Calculations on Ag3Al in I4/mmm (no spin) with DFT-r2SCAN yield an atomic volume of 16.6 Å³/atom.

With DFT-r2SCAN, we obtain for Ba2Sr2BeO5 in C2/m an atomic volume of 16.4 Å³/atom.

Calculations on La2SbO5 in P2_1/c (non-spin-polarized) with r²SCAN+rVV10 yield an atomic volume of 15.5 Å³/atom.

Calculations on Nb4Ge3 in P-3m1 with DFT-r2SCAN yield an atomic volume of 17.2 Å³/atom.

Calculations on ScZr5O9Se2F in Pmm2 with DFT-r2SCAN yield an atomic volume of 13.3 Å³/atom.

With DFT-r2SCAN, we obtain for Zr5O3 in Imm2 an atomic volume of 15.3 Å³/atom.

With DFT-r2SCAN, we obtain for Y5B2 in Cmmm an atomic volume of 24.6 Å³/atom.

With DFT-r2SCAN, we obtain for CaBi2ZrS6 in C2/c an atomic volume of 27.4 Å³/atom.

With DFT-r2SCAN, we obtain for SrMgGe2 in Pnma an atomic volume of 24.0 Å³/atom.

With r²SCAN+rVV10, we obtain for PtC in P1 an atomic volume of 12.2 Å³/atom.

With r²SCAN+U, we obtain for FeInHf2O6 in Pca2_1 an atomic volume of 12.6 Å³/atom.

Calculations on hexagonal Laves phase HfFe2 with DFT-r2SCAN yield an atomic volume of 14.5 Å³/atom.

Calculations on Fe2Al2Si3 in P1 with DFT-r2SCAN yield an atomic volume of 14.5 Å³/atom.

With DFT-r2SCAN, we obtain for Li3WO4(OH) in Cc an atomic volume of 9.0 Å³/atom.

Calculations on Mo15S19 in P6_3/m with DFT-r2SCAN yield an atomic volume of 20.8 Å³/atom. As measured, Mo15S19 (P63/m) has a volume of 20.46 Å³/atom (diffraction).

With DFT-r2SCAN, we obtain for InMo3N5 in Cm an atomic volume of 11.4 Å³/atom.